Computed values

HSE06 hybrid DFT run on monoclinic TaNSe [C2/m, no. 12] finished: computed min. direct gap = 1.525 eV
evGW0@PBEsol run on rhombohedral Rb3SbTe3 [R3m, no. 160] finished: computed min. direct gap = 2.214 eV
GW (G₀W₀@HSE06) run on Cd2Si2P3Sb [C2], on the lattice of Cd2Si2P3As finished: computed min. direct gap = 1.392 eV
WC+SOC run on orthorhombic RuGa2 [Fddd, no. 70], (001) biaxial strain, ε = +1.5% finished: computed min. direct gap = 1.009 eV
r2SCAN+D3(BJ) run on monoclinic Al2SSe2 [Cc, no. 9] finished: computed min. direct gap = 3.322 eV
HSE06 hybrid DFT run on V2MoO8 [Cmm2], -2% biaxial strain in the (001) plane finished: computed min. direct gap = 2.836 eV
HSE06 hybrid DFT run on AgTlS [P4/nmm] finished: computed min. direct gap = 1.460 eV, hole effective mass (harmonic mean over directions) = 0.572 mₑ
r2SCANh run on wurtzite-derived Mg2SbN3, ε_[001] = -0.8%, uniaxial finished: computed min. direct gap = 2.639 eV
HSE06 hybrid DFT run on orthorhombic Cs2GeP2 [Ibam, no. 72] finished: computed min. direct gap = 2.399 eV
DD-RSH-CAM run on monoclinic KLaTi2O6 [C2/m, no. 12] finished: computed min. direct gap = 7.054 eV
DFT (PBEsol) run on Sr2ScSbO6 [C2/m] finished: computed min. direct gap = 3.613 eV
r2SCAN meta-GGA run on rhombohedral ordered Sc0.5Al0.5N [R3m, no. 160], at a pressure of 3 GPa finished: computed min. direct gap = 3.582 eV
HSE06 hybrid DFT run on orthorhombic ordered Ga0.75Al0.25Sb [Amm2, no. 38], ε_[001] = +1.2%, uniaxial finished: computed min. direct gap = 0.825 eV, strain energy = 0.846 meV per atom, stress along the uniaxial loading direction (positive for tension) = 0.784 GPa
HSE06 hybrid DFT run on rhombohedral SrPbSn2O6 [R3, no. 146], ε_[0001] = -1.6%, uniaxial finished: computed min. direct gap = 3.827 eV
RS-DDH+SOC run on rhombohedral ordered MgS0.2Se0.2Te0.6 [R3m, no. 160], ε_[0001] = -0.8%, uniaxial finished: computed min. direct gap = 2.744 eV
DFT (PBEsol) run on monoclinic SiSe2 (silicon diselenide) [Cc, no. 9] finished: computed min. direct gap = 1.981 eV
HSE06 hybrid DFT run on baddeleyite-type hafnia finished: computed min. direct gap = 5.771 eV; vs observed: smallest direct gap 5.61 eV (monoclinic, powder, 300 K, diffuse reflectance)
GW (G₀W₀@PBEsol) run on rhombohedral AlBN2 [R3m, no. 160] finished: computed min. direct gap = 5.166 eV
DSH run on orthorhombic InSbS3 [Pmn2_1, no. 31] finished: computed min. direct gap = 1.577 eV
MS0 run on NaSbSe2 [R-3m] finished: computed min. direct gap = 1.123 eV; vs observed: NaSbSe2 (Fm-3m): band gap 1.3 eV (298 K, approximate)
DD-r2SCANH run on hexagonal KYO2 [P6_3/mmc, no. 194] finished: computed min. direct gap = 7.264 eV
HSE06 hybrid DFT run on Zn2SnGeP4 [I-4], +3.6% shear strain between [100] and [001] finished: computed min. direct gap = 1.837 eV
MS1 run on tetragonal ordered Cd0.5Zn0.5S [P-4m2, no. 115] finished: computed min. direct gap = 1.901 eV
evGW0@r2SCAN run on tetragonal Rb2SeBr4 [I4/mmm, no. 139], (110) biaxial strain, ε = +2% finished: computed min. direct gap = 4.582 eV
r2SCAN+D3(BJ)-ATM run on rhombohedral CsSbCl6 (cesium hexachloroantimonate) [R-3, no. 148], (0001) biaxial strain, ε = -1.2% finished: computed min. direct gap = 2.594 eV
OFR2 run on monoclinic ordered In0.2Al0.8Sb [Cm, no. 8] finished: computed min. direct gap = 1.339 eV
HSE06 hybrid DFT run on α-B [R-3m], -2.4% biaxial strain in the (0001) plane finished: computed min. direct gap = 1.987 eV; vs observed: B (amorphous): smallest direct gap 1.38 eV (film, from spectral dependence of imaginary permittivity, optical constants)
mTASK run on cubic zinc telluride, uniaxial [001] strain of +2.4%, laterally clamped finished: computed min. direct gap = 2.498 eV; vs observed: unstrained ZnTe (F-43m): band gap 2.39 eV (2 K)
evGW@r2SCAN run on tetragonal Li2SrSiO4 (lithium strontium orthosilicate) [I-42m, no. 121] finished: computed min. direct gap = 8.965 eV
M06-2X run on ScAg3As2O8 [C2/m], at 8 GPa finished: computed min. direct gap = 6.418 eV
PBEsol0 run on monoclinic Sr2V2O7 (strontium pyrovanadate) [C2/m, no. 12] finished: computed min. direct gap = 5.828 eV; vs observed: Sr2V2O7 (P-1): band gap 2.97 eV (powder, UV-visible absorption edge)
HSE06 hybrid DFT run on monoclinic ordered PbSnSeTe0.5S0.5 [Cm, no. 8], ε_[010] = +1.6%, uniaxial finished: computed min. direct gap = 0.591 eV, strain energy = 1.325 meV per atom, stress along the uniaxial loading direction (positive for tension) = 0.904 GPa